Calculated properties

* Hg₃ZrS₂Cl₆ (P2₁/c): r²SCAN+rVV10 volume 25.9 Å³/atom; vs experiment: volume = 26.16 Å³/atom (diffraction)
* Y3ScPd2 (Immm): DFT (r2SCAN) ⟨V_Bader⟩(Y) 20.1 Å³, ⟨V_Bader⟩(Sc) 15.0 Å³, ⟨V_Bader⟩(Pd) 36.4 Å³
* TbMoO₄Br (P-1): r²SCAN shifted to the HSE06 gap long-wavelength refractive index 2.02, optical permittivity ε_opt 4.09, index of refraction at 589 nm 2.08, double refraction at long wavelengths 0.144, refractive-index anisotropy at 589 nm 0.159, constringence 24
* Nd2Ru3Ge5 (Ibam): DFT (r2SCAN) ⟨V_Bader⟩(Nd) 18.8 Å³, ⟨V_Bader⟩(Ru) 19.1 Å³, ⟨V_Bader⟩(Ge) 17.3 Å³